DFT results

Rh3CuAl2 in P-3m1 was studied in r2SCAN, where its highest vibration at Γ, without the longitudinal shift equals 323 cm⁻¹, its lowest optical vibration equals 163 cm⁻¹ and its root-mean-square frequency of the vibrations equals 226.8 cm⁻¹.
Within G₀W₀@r2SCAN, Li6MgPb2 in P-3m1 is found to have a lifetime of electrons at 2 eV by G0W0 of 7.2 fs, an inelastic mean free path of electrons at 2 eV by G0W0 of 4.1 nm, an inelastic mean free path of electrons at 5 eV by G0W0 of 1.6 nm, a lifetime of holes at 2 eV by G0W0 of 4.7 fs and an inelastic mean free path of holes at 2 eV by G0W0 of 2.6 nm.
KSnO2 in P-1 was studied in r2SCAN+rVV10, where its bulk modulus equals 39 GPa.
BaDy2CoO5 in Immm was studied in harmonic phonons (r2SCAN+U, with PBEsol+U's Born charges), where its lowest optical phonon at Γ (negative if imaginary) by r2SCAN+U equals -48 cm⁻¹, its highest phonon at Γ without the LO shift by r2SCAN+U equals 790 cm⁻¹, its lowest phonon among the waves that double the cell (negative if imaginary) by r2SCAN+U equals 14 cm⁻¹, its most imaginary phonon (negative, or 0 if there is none) by r2SCAN+U equals -48 cm⁻¹ and its top of the phonon spectrum by r2SCAN+U equals 823 cm⁻¹.
Sc4ZrN5 in I4/mmm was studied in r2SCAN, where its shear modulus equals 174 GPa and its Young's modulus equals 414 GPa.
Pa2Co6B in Fm-3m was studied in r2SCAN, where its volume equals 12.5 Å³/atom.
Within r2SCAN+U, 2H delafossite CuCrO2 is found to have a bulk modulus of 170 GPa. When CuCrO2 (3-layer polytype, R-3m) is measured, the bulk modulus is 156 GPa (powder, synchrotron XRD in diamond anvil cell).
MnInTeO6 in Pc was studied in r2SCAN+U, where its volume equals 11.6 Å³/atom.
KCaBiCl6 in P-31c was studied in strained cells' stresses (r2SCAN), where its longitudinal modulus, as AMSET was given it equals 23 GPa.
SiTeS in P21/c was studied in r2SCAN, where its formation energy equals -0.41 eV/atom.
Fe3Pt4Cu in P4/mmm was studied in r2SCAN, where its volume equals 13.8 Å³/atom.
Within r2SCAN, the (10-10) surface of Sc2Ni3Be in P63/mmc (no spin) is found to have a work function of 3.51 eV.